Simulation summary

[PBE0] FePdAs2Se2 (P21), at 10 GPa: calculated Eg^dir = 2.081 eV
[DFT-r2SCAN] Rb₂SnBrClI₄ (I4mm), lattice parameters set to Cs₂SnBrClI₄ values: mean nearest-neighbour distance = 3.022 angstrom, average of the 12 shortest interatomic distances from the Rb site = 4.085 angstrom
[HSEsol] Be5CdO6 (Cm), on the lattice of Be5ZnO6: calculated VBM–CBM gap = 5.28 eV
[DFT-PBEsol] Cu2CdSnO4 (C2/m), -1% biaxial strain in the (001) plane: calculated VBM–CBM gap = 0.17 eV
[DFT-PBEsol] CdZnS₂ (P3m1): Hill-averaged shear modulus GH = 22.59 GPa, VRH-averaged elastic modulus E = 60.97 GPa, second-order elastic constant C11 = 95.27 GPa, second-order elastic constant C12 = 51.92 GPa, second-order elastic constant C13 = 47.51 GPa
[PBE+D3(BJ)] In2Sb2S3Te3 (Cm): ρ_calc = 5.848 g/cm3, mean nearest-neighbour distance = 2.711 angstrom, lattice parameter a = 19.50 angstrom, unit-cell parameter b = 4.062 angstrom, unit cell dimension c = 6.917 angstrom, ∠(a, c) of the conventional cell = 99.28 deg
[PET-OMAD-S (machine-learned potential)] TiSi₂O₆ (C2): cell volume per atom = 14.9 A^3/atom
[revTPSS] CoCu₂In (P4/mmm) (remark: doubtful): density of states within about 0.2 eV of the Fermi energy = 0.484 states/eV per atom
[DFT-PBEsol] Ga₆AlP₄As₃ (R3m): ρ_calc = 4.438 g/cm3, mean nearest-neighbour distance = 2.380 angstrom, lattice parameter a = 3.915 angstrom, unit cell dimension c = 67.14 angstrom, average of the 4 shortest interatomic distances from the Ga site = 2.401 angstrom
[LDA (VWN)] 1T-iron(II) chloride (P3̄m1), initially octahedrally coordinated, 1T (remark: doubtful: it includes the strain energy of another functional's geometry): structural energy difference relative to the R3̄m form = -0.46 meV atom⁻¹
[DFT (LDA)] CsPbI₂Br (Pmmm), starting symmetry: Pmmm: cell volume per atom = 41.5 A^3/atom [experiment: CsPbI2Br (P21/m): volume = 48.16 Å³/atom (295 K, diffraction)]
[DFT (LDA)] MnFeCo₆ (P4/mmm), -1.6% strain applied along the [110] axis: density of states within about 0.2 eV of the Fermi energy = 1.547 states/eV per atom, spin polarization ratio near the Fermi energy = 25.42 %, max. atomic spin moment ms = 1.928 μB, E(ε) − E(0) = 3.823 meV atom⁻¹, uniaxial stress (tension positive) = -7.986 GPa
[DFT-r2SCAN] rock salt indium(III) nitride (Fm3̄m): cell volume per atom = 12.6 A^3/atom [experiment: InN (P63mc): volume = 15.39 Å³/atom (diffraction)]
[DFT-r2SCAN] ZrSiC2 (P63mc), -1.5% uniaxial strain along [0001]: lattice parameter a = 3.320 angstrom, unit cell dimension c = 11.08 angstrom, ρ_calc = 4.500 g/cm3, mean nearest-neighbour distance = 1.965 angstrom, minimum first-shell coordination distance d_min of C = 1.875 angstrom, distance from C to its farthest first-shell neighbor = 2.113 angstrom
[DFT-r2SCAN] BaMnSb₂ (I4/mmm): cell volume per atom = 31.0 A^3/atom [experiment: volume = 31.22 Å³/atom (diffraction)]
[DFT-PBEsol] clinopyroxene calcium magnesium metasilicate: hole effective mass (harmonic mean over directions) = 2.073 m_e
[r2SCAN+rVV10] K₂CaSiO₄ (I4̄2m): hole effective mass (harmonic mean over directions) = 2.690 m_e
[GFN1-xTB (tight binding)] molybdenum sulfide selenide (P3̄m1) (remark: doubtful: it relaxed to a cell whose proportions differ from the given one's by over 8%): calculated VBM–CBM gap = 0.98 eV [experiment: MoSeS (Janus 1H monolayer, P3m1): optical gap = 1.75 eV (monolayer, 77 K, photoluminescence)]
[DFT-PBE] SnGe6Pb (P3m1): ΔHf = 0.13 eV per atom
[DFT-r2SCAN] ReSSe, two-dimensional structure (remark: doubtful): workfunction = 4.17 eV
[WC] AuPb₄ (Ccce), lattice parameters set to AuSn₄ values: density of states within about 0.2 eV of the Fermi energy = 0.457 states/eV per atom
[DFT-PBE] LaYRu₄Sb₄ (C2/m), -0.75% strain applied along the [001] axis: lattice parameter a = 11.93 angstrom, unit-cell parameter b = 4.453 angstrom, unit cell dimension c = 8.801 angstrom, ρ_calc = 8.549 g/cm3, mean nearest-neighbour distance = 2.744 angstrom, minimum first-shell coordination distance d_min of Ru = 2.563 angstrom
[GFN1-xTB (tight binding)] Ga₂PAs (Pmn2₁): lowest optical phonon frequency at Γ (imaginary shown as negative) = 62.28 1/cm
[HSE06@PBE] 19H-silicon carbide, +1.2% (0001) biaxial strain: calculated Eg^dir = 4.126 eV [experiment: unstrained SiC (3C, F-43m): smallest direct gap = 6.0 eV (298 K)]
[PBE+U] Fe₅AgF₁₂ (Cmmm): ΔHf = -2.42 eV per atom
[DFT-PBEsol] Zn₂SeS (P6₃mc), P3m1-ordered, unlike-pair fraction 50%: cell volume per atom = 20.8 A^3/atom
[PBE+rVV10L] InSbTe₃, two-dimensional structure: workfunction = 5.05 eV
[PBE+rVV10L] silicon diselenide, two-dimensional structure: electron affinity = 5.23 eV
[MACE-MPA-0 (machine-learned potential)] Mg2CdZnO4 (P4/mmm), -1% biaxial strain in the (110) plane: lowest optical phonon frequency at Γ (imaginary shown as negative) = 106.4 1/cm
[DFT-r2SCAN] WSSe, two-dimensional structure, under an in-plane biaxial strain of -1.6%: mean nearest-neighbour distance = 2.444 angstrom, vertical distance between the top and bottom atoms = 3.260 angstrom, minimum first-shell coordination distance d_min of W = 2.406 angstrom, distance from W to its farthest first-shell neighbor = 2.520 angstrom
[DFT-PBEsol] selenium (C2/m), at 4 gigapascals: mean carrier speed at the Fermi energy = 6.060 10⁵ m/s, H − H(P3221) = 55.26 meV atom⁻¹
[DFT-PBE] Ti₈C₅ (R3̄m), -1.2% (0001) biaxial strain: out-of-plane strain ε⊥ for the (0001) orientation = 0.656 %